DFT results

Within MACE-MPA-0+D3(BJ) (machine-learned potential), monoclinic InLaCa₂Se₂S₂ in P2/m is found to have a G_Hill of 22.77 GPa, a Young's modulus (Voigt–Reuss–Hill average) of 57.42 GPa, a maximum zone-centre vibrational frequency of the computational cell of 216.5 cm-1, a mixing energy relative to Ca₂LaInSe₄ and Ca₂LaInS₄ in the P2/m structure of 10.81 meV/atom, a Voigt-Reuss-Hill Poisson ratio ν_VRH of 0.261 and a polycrystalline longitudinal sound velocity of 3.988 km s⁻¹.
Within r2SCAN+rVV10, Au_Si (4-fold site) in hexagonal Pt₂Si₃ in P6₃/mmc (1 in every 18 substituted) is found to have an energy of substitution of 1.04 eV.
trigonal Os₂SrO₆ (101̄1) in P3̄1m (3.4 Å thick film) was studied in HISS+SOC, where its calculated band gap equals 0.64 eV.
A sheet of MnPdTe2 in R3m (1 layer) was studied in r2SCAN, where its mean density of states in a window of roughly ±0.2 eV centred on EF equals 0.518 states/eV per atom, its DOS spin polarization near EF equals 43.10 % and its maximum spin magnetic moment on a single atom equals 4.135 μB.
A sheet of Zr4S7Se in Cm (1 layer) was studied in GW (G₀W₀@PBEsol), where its calculated direct band gap equals 2.250 eV.
A (010) slab of InCaBr₃ (about 14 Å thick, with lithium in place of the outermost indium) was studied in PBEsol, where its calculated band gap equals 3.16 eV.
A neutral W vacancy (16-fold site) in V9W4 in R-3m (52-atom cell) was studied in LDA, where its mean density of states in a window of roughly ±0.4 eV centred on EF equals 1.030 states/eV per atom.
Within HSE06, monoclinic RbBS₃ in P2₁/c is found to have a minimum nearest-neighbour distance of 1.900 Å.
V_Ca[0] (site 2 of 2) in hexagonal Ca₃As₂P in P6̄2m (periodic cell with 36 atoms) was studied in rev-vdW-DF2, where its calculated energy gap between occupied and unoccupied states equals 0.000 eV.
The (010) surface of HgTl2SnI4 in C2/m (9.3 Å film) was studied in HSE12s, where its calculated direct band gap equals 2.804 eV.
Within r2SCAN, CaMg3F8 in Immm is found to have a bulk modulus B of 93 GPa.
Within r2SCAN, As substituting for Si in Ti3Si in Cmcm (1 in 8) (remark: doubtful: the cells may differ in a second way, such as a distortion that only some of them made, so their differences needn't come from the stated change) is found to have an energy of substitution of -0.62 eV.
V_Zn[0] (5-fold site) in tetragonal Zn₃PtSr₂Ge₄ in P4̄m2 (pure-element reservoirs, 30-atom supercell) was studied in SevenNet-0 (machine-learned potential), where its defect formation energy equals 0.41 eV.
P substituting for Te (next to 3 Hf) in Hf2TaSe4Te2 in P3m1 (1 in 8) was studied in MS1, where its mean density of states in a window of roughly ±0.4 eV centred on EF equals 0.319 states/eV per atom.
Within r2SCAN, L10 CoPt in P4/mmm is found to have a unit-cell parameter a of 2.676 Å and a c-axis lattice parameter of 3.730 Å. In experiments on it, a = 2.691, c = 3.684 Å (diffraction).
Within optPBE-vdW, Ti4TaRu3Cu2 in R3m (remark: doubtful: it includes the strain energy of another functional's geometry) is found to have an E_form of -0.39 eV/atom.